Simulation summary

compound & symmetry & system & experiment & theory & result \\
\hline
cubic RhPSe & P213, #198 & - & - & DFT-LDA & theoretical VBM–CBM gap 1.2 eV \\
cubic CdO & Fm-3m, #225 & uniaxially strained by -0.8% along [001] & unstrained CdO (Fm-3m): volume = 12.94 Å³/atom (diffraction) & PET-OMat-S (machine-learned potential) & volume 14 Å³ per atom \\